First-principles data

PET-OMat-S (machine-learned potential) gives a neutral Ge vacancy in antifluorite Mg2Ge (space group Fm-3m) (24-atom cell, Mg-rich) a defect formation enthalpy ΔH$_{f}$ of 1.42 eV.

GGA-PBEsol gives the (110) facet of TaAsP (space group C2/m, No. 12) (12.3 Å thick film) (remark: doubtful: it includes the strain energy of another functional's geometry) a γ$_{surf}$ of 1.65 J/m².

GGA-PBE gives the (311) facet of fcc Cu (14.0 Å thick film) a work function of 4.12 eV. Experimentally, it has a work function of 4.42 eV ((311) face).

GGA-PBEsol predicts that the (110) surface of CoNiGeSi (space group Pmm2) (4.4 Å film) (remark: doubtful: the cells may differ in a second way, such as a distortion that only some of them made, so their differences needn't come from the stated change) has a γ$_{surf}$ of 1.29 J/m².

GGA-PBE predicts that a Zr-on-Sn substitution in cubic BaSnO$_{3}$ (space group Pm-3m, No. 221) (1 out of 7) (remark: doubtful: it includes the strain energy of another functional's geometry) has an energy of substitution of -6.66 eV.

GGA-PBEsol gives the (11-20) surface of Li2HfF6 (space group P-31m) (10.1 Å film) (remark: doubtful: it includes the strain energy of another functional's geometry) a γ$_{surf}$ of 0.90 J/m².

r²SCAN+rVV10 gives a neutral Te vacancy defect (site 1 of 3) in ordered Sb$_{2}$Se$_{0.5}$Te$_{2.5}$ (space group P-1, No. 2) (supercell size: 30 atoms, reference: pure elements) (remark: doubtful: it includes the strain energy of another functional's geometry) a defect formation enthalpy ΔH$_{f}$ of 1.45 eV.

GGA-PBE predicts that CoNiSi4 (space group Pmmn) (remark: doubtful: it includes the strain energy of another functional's geometry) has an E$_{f}$ of -0.43 eV/atom.